{"compound": "InGaAl3P5", "space_group": "P1", "method": "PBEsol+D3(BJ)", "calculated widest band gap in the vicinity of the Fermi level [eV]": 1.260, "calculated E_LUMO − E_HOMO [eV]": 1.260}
{"compound": "Mo₂V", "space_group": "P2₁/m", "system": "(010) face, 10.9 Å film", "method": "LDA", "E_vac − EF [eV]": 4.82}
{"compound": "Sn₃In₅Au₄", "space_group": "I4̄2m", "method": "MACE-MPA-0 (machine-learned potential)", "arithmetic mean of the Voigt and Reuss shear moduli [GPa]": 16.88, "Young's modulus E in the Hill approximation [GPa]": 46.23, "single-crystal elastic constant C11 [GPa]": 85.59, "single-crystal elastic constant C12 [GPa]": 45.55, "single-crystal elastic constant C13 [GPa]": 45.49, "single-crystal elastic constant C33 [GPa]": 85.50}
{"compound": "L12 TiCo3", "space_group": "Pm-3m", "system": "Sb substituting for Co, 1 in 24", "method": "SOGGA11", "remark": "doubtful", "electronic density of states near the Fermi level (within about 0.4 eV) [states/eV per atom]": 1.291, "spin polarisation in the vicinity of the Fermi level [%]": -5.59, "total spin magnetic moment of the cell [μ_B]": 1.907, "largest local spin magnetic moment μ_spin [μ_B]": 0.256}
{"compound": "In₈PAs₃Sb₄", "space_group": "Pm", "system": "V_As⁰ defect (site 3 of 3), 32-atom cell, from the pure elements", "method": "LDA", "remark": "doubtful: it includes the strain energy of another functional's geometry", "formation enthalpy [eV]": 2.47}
{"compound": "rock-salt indium monotelluride", "system": "As_In defect, 12.5% As", "method": "PBEsol", "electronic density of states near the Fermi level (within about 0.4 eV) [states/eV per atom]": 0.443}
{"compound": "AlSiP", "space_group": "P3m1", "system": "Ga substituting for Al (next to 3 P and 1 Si), 1 in 18", "method": "r2SCAN+D4", "energy of substitution [eV]": 0.27}
{"compound": "TiK₂Br₄I₂", "space_group": "C2/m", "system": "(001) face, 12.5 Å film", "method": "rev-vdW-DF2", "calculated Eg^dir [eV]": 1.297}
{"compound": "Fr3FeF6", "space_group": "Fm-3m", "system": "(110) surface, 6.8 Å film", "method": "r²SCAN", "largest local spin magnetic moment μ_spin [μ_B]": 4.136}
{"compound": "ZrHf₄C₂N₃", "space_group": "I4mm", "system": "V_N⁰ defect (site 3 of 3), 50-atom cell", "method": "r²SCAN", "mean radial displacement of the defect's first coordination shell (positive outward) [Å]": 0.039, "greatest distance moved by any host atom [Å]": 0.064}
{"compound": "HfCuTlS₃", "space_group": "Cmcm", "experiment": "a = 3.694, b = 14.03, c = 9.75 Å (single crystal, single-crystal X-ray diffraction, on the paper's own axes)", "method": "HSE06", "lattice parameter along the a axis [Å]": 3.718, "b-axis lattice constant [Å]": 14.36, "c lattice constant [Å]": 9.779, "calculated density [g/cc]": 6.904, "average nearest-neighbor distance [Å]": 2.498, "closest atom–atom distance [Å]": 2.291}
{"compound": "Ca₂Sr₂SiGe", "space_group": "Imma", "method": "PBEsol", "bulk elastic modulus [GPa]": 34}
{"compound": "alpha-PbO2-type germania", "space_group": "Pbcn", "system": "Pb_Ge defect, 1 in 8", "method": "r2SCAN+rVV10", "energy of substitution [eV]": 3.62}
{"compound": "orthorhombic VSmO₃", "system": "(001) face, 8.1 Å film", "method": "PBEsol", "calculated electronic band gap [eV]": 0.00}
{"compound": "Ag3ZnIn3", "space_group": "P63/mmc", "system": "Li substituting for Zn, 1 in 4", "method": "r²SCAN", "remark": "doubtful", "electronic density of states near the Fermi level (within about 0.4 eV) [states/eV per atom]": 0.313}
{"compound": "Mg2YPt9", "space_group": "P4/mmm", "system": "Sn substituting for Mg, 1 in 4", "method": "HSE06", "electronic density of states near the Fermi level (within about 0.4 eV) [states/eV per atom]": 0.556}